Within PBEsol, Fe2Co5 (C2/m) (compare: elements) is found to have a PBEsol equilibrium volume of 10.80 Å^3/atom, a PBEsol formation energy of 0.043 eV/atom and a maximum local magnetic moment (PBEsol) of 2.65 μB.

a (10-14)-oriented Fe2Co3Ga surface (P-3m1) was studied in RPBE, where its O adsorption energy (RPBE) equals -0.424 eV.

Within r2SCAN+U, olivine iron(III) phosphate (Pnma) is found to have a largest atomic magnetic moment of 3.97 μB, a volume magnetization μ0M of 0.00 T and an energy of the lowest non-ferromagnetic order relative to the ferromagnetic state of -56 meV per magnetic atom. In the lab, it shows an ordered moment of 4.15 μB (for Fe, at 2 K, by neutron diffraction, on a powder).

Within r2SCAN, Pd4Au3In (I4/mmm) is found to have a volume of 16.4 Å^3/atom.

Within r2SCAN, Hf2Ta2VAlC4 (P63/mmc) is found to have a volume of 12.7 Å^3/atom.

The (1-20) surface of CaSi2B2O8 (P-1) was studied in r2SCAN+rVV10, where its surface energy γ equals 1.12 J/m^2.

SrMn2(PO4)2 (P-1) was studied in r2SCAN+U, where its K0 equals 84 GPa.

Within r2SCAN, a (100)-oriented Rh2HfAl surface (I4/mmm) is found to have a surface energy γ of 2.15 J/m^2.

Within r2SCAN, a (01-18)-oriented Tm4S3 surface (R-3m) is found to have a non-dissociative NH3 adsorption energy with the r2SCAN functional of -0.99 eV.

Within r2SCAN, Mg6VO8 (Fm-3m) is found to have a net magnetization of 0.00 Bohr magnetons per atom.

Within the study of a defect (r2SCAN, against HSE06's band edges), a Ni interstitial (Ni(i)) in Ag2BeSiS4 (I-4) is found to have a defect formation energy (DFE) with EF at the center of the band gap, under defect-favoring growth conditions of 1.82 eV and a formation energy of the interstitial with the Fermi level at midgap, referenced to the pure element of 1.39 eV.

inverse spinel magnesium gallium oxide (Imma) was studied in DD-RSH-CAM with spin-orbit coupling, where its calculated lowest direct band-to-band transition energy minus band gap in DD-RSH-CAM equals 0.00 eV.

a (150)-oriented MgNiIn4 surface (Cmcm) (NSP calculation) was studied in r2SCAN, where its surface energy γ equals 0.64 J/m^2.

Within PBEsol, Cr3C (Pnma) is found to have a net magnetization of 0.00 Bohr magnetons per atom.

a (201)-oriented Pr2HoSi2 surface (P4/mbm) was studied in r2SCAN, where its surface energy γ equals 1.17 J/m^2.

ZnFeGaO4 (Imma) was studied in r2SCAN, where its crystallographic density Dx equals 5.75 g/cm3, its energy above the convex hull of competing phases equals 27 meV atom⁻¹ and its cohesive energy equals 4.72 eV/atom.